Calculated properties

| formula | space group | system | experiment | functional | remark | result |
|---|---|---|---|---|---|---|
| FeIr2Ni | P4/mmm | - | - | SevenNet-l3i5 (machine-learned potential) | not the ground state | average volume per atom 13 A^3/atom |
| AgFeMnO4 | Imma | - | - | PBEsol | not the ground state | electronic DOS in a window of about ±0.4 eV centered on the Fermi energy 0.530 states/eV per atom; near-EF spin polarization -12.64 %; largest local magnetic moment (spin contribution) 3.470 μ_B |
| rhombohedral titanium carbide Ti₈C₅ | #166 | under 4 GPa pressure | - | PET-OMat-S (machine-learned potential) | - | average volume per atom 12 A^3/atom |
| orthorhombic Cu₂BrI | #26 | - | - | GFN1-xTB (tight binding) | - | bulk modulus B0 51 GPa |
| tetragonal ZrSiSe | #129 | - | bulk modulus 80 GPa (tetragonal P4/nmm, 298 K, Birch-Murnaghan fit, B0' = 16, high-pressure synchrotron XRD) | LDA | - | bulk modulus B0 130 GPa |
| cubic barium aluminum tantalum oxide Ba₂AlTaO₆ | #225 | - | - | MACE-MPA-0 (machine-learned potential) | - | average volume per atom 13 A^3/atom |
| cuprite (Cu₂O) | - | +2.4% (001) biaxial strain, out-of-plane dimension fixed | unstrained Cu2O (Pn-3m): hole mass 0.56 m_e | PBEsol+D3(BJ) | - | reciprocal of the direction-averaged inverse hole effective mass 0.426 mₑ; strain energy Es 11.79 meV atom⁻¹; average in-plane stress (tensile positive) 6.043 GPa |
| hcp Re | - | - | volume 14.71 Å³/atom (diffraction) | r²SCAN | - | average volume per atom 15 A^3/atom |